Ba2Cd2AsSbF2 (space group P4mm); hybrid DFT (HSE06); calculated band gap: 1.25 eV
ZrPt2SSe5 (space group P3m1), on the lattice of VPt2SSe5; HSE12; calculated band gap: 0.00 eV
Pb2STe (space group R-3m); DFT (PBEsol); bulk modulus: 52 GPa
SrBi2HfO6 (space group R3); DD-RSH-CAM; onset of strong absorption (10 per μm): 5.101 eV; reflectance at 589 nm: 13.58 %; refractive index at 589 nm: 2.167; extinction coefficient at 589 nm: 0.000; refractive index at 193 nm: 2.718; extinction coefficient at 193 nm: 0.781
ScInTeS5 (space group P1), on the lattice of InGaTeS5; MS1; mean electron mass: 0.95 electron masses
Hf3ZrO8 (space group Pm); DFT (r2SCAN); volume: 9.9 Å³ per atom
nickel trialuminide (space group Pmmm); r2SCAN+rVV10; calculated band gap: 0.00 eV [experiment: NiAl3 (Pnma): band gap 0 eV (metallic, no gap)]
Cu2SiSe4 (space group I-42m), +1.6% biaxial strain in the (110) plane; DFT (r2SCAN); lattice constant a: 5.434 Å; lattice constant c: 10.62 Å; density: 4.992 g/cm³; mean distance to the nearest neighbour: 2.317 Å; shortest distance from Si to its first shell of neighbours: 2.289 Å; longest distance from Si to its first shell of neighbours: 2.300 Å
Al8PAs5Sb2 (space group R3m); hybrid DFT (HSE06); calculated smallest direct gap: 1.504 eV
Mo2NbGe2 (space group P4/mbm); DFT (r2SCAN) (remark: doubtful); density of states within about 0.2 eV of the Fermi level: 0.799 states/eV per atom
Sn3Si3N8 (space group C2), +1% uniaxial strain along [001]; PET-OMat-S+D3(BJ) (machine-learned potential); volume: 12.2 Å³ per atom
KAuCdS2 (space group P2/c); DFT (r2SCAN); bulk modulus: 25 GPa
GeF4 (space group C2/c); rVV10; mean electron mass: 0.71 electron masses
NbNi2Cu3Al2 (space group P3m1); DFT (PBEsol); volume: 13.1 Å³ per atom
Au2SnBi (space group P-6m2); DFT-LDA (remark: doubtful: it includes the strain energy of another functional's geometry); energy relative to the Cm structure: 16.85 meV/atom
Mg8TiSi3S16 (space group Pm); DFT (PBEsol); mean electron mass: 2.61 electron masses
Cr2TaNb2N5 (space group P1); PET-OMat-S (machine-learned potential); lowest optical phonon at the zone centre (negative if imaginary): 97.25 cm⁻¹
AgGaTe2 (space group I-42d), +1% uniaxial strain along [110]; CHGNet 0.3.0 (machine-learned potential) (remark: doubtful: it relaxed to a cell whose proportions differ from the given one's by over 8%); energy relative to the unstrained cell: 0.027 meV/atom; uniaxial stress, positive in tension: 0.015 GPa
Cu2HgGeOTe3 (space group Cm); MACE-MPA-0 (machine-learned potential); bulk modulus: 41 GPa
LiCa2AgCl6 (space group R3), at 1.5 GPa; hybrid DFT (HSE06); onset of strong absorption (10 per μm): 6.856 eV; reflectance at 589 nm: 7.232 %; refractive index at 589 nm: 1.736; extinction coefficient at 589 nm: 0.000; refractive index at 193 nm: 2.153; extinction coefficient at 193 nm: 0.065
CuGa2PS2 (space group I-4m2), +4.5% uniaxial strain along [001]; DFT (r2SCAN); hole mass (harmonic mean over directions): 0.404 m_e; energy relative to the unstrained cell: 9.532 meV/atom; uniaxial stress, positive in tension: 3.648 GPa
V3MoN2 (space group P3m1); hybrid DFT (HSE06); calculated band gap: 0.00 eV
delafossite copper gallium oxide (space group R-3m); DFT (PBEsol); mean electron mass: 0.47 electron masses
Sb4As2TeS3 (space group Cm), +0.8% uniaxial strain along [010]; HSE06+D3; calculated band gap: 0.58 eV
TlTiSe2 (space group C2/c); DFT (r2SCAN); mean electron mass: 0.74 electron masses
Sc2S2Se (space group R-3m); r2SCAN+D3(BJ); bulk modulus: 41 GPa
C2H6Zn (space group P21/c), at 2 GPa; DFT-LDA (remark: doubtful); hole mass (harmonic mean over directions): 1.676 m_e
Ti2ZrMoS8 (space group P2/m), on the lattice of Ti2ZrMoSe8; DFT-LDA; net moment: 0.09 μB per atom
NiAs-type nickel(II) sulfide; PET-OMAD-S (machine-learned potential); volume: 12.7 Å³ per atom [experiment: volume 13.60 Å³/atom (diffraction)]
ZrSi2O6 (space group C222), at 5 GPa; DFT (r2SCAN); lattice constant a: 5.101 Å; lattice constant b: 9.676 Å; lattice constant c: 5.930 Å; density: 2.762 g/cm³; mean distance to the nearest neighbour: 1.637 Å; mean distance from the Zr site to its 4 nearest neighbours: 1.936 Å
Ti2MnPt2CuSn2 (space group P-4m2); MACE-MPA-0 (machine-learned potential); energy of formation: -0.42 eV per atom
C6H4ClNO2 (space group P-1), at 1.5 GPa; HSE06+BSE; binding energy of the lowest direct exciton: 2.105 eV; energy of the lowest bright exciton: 3.315 eV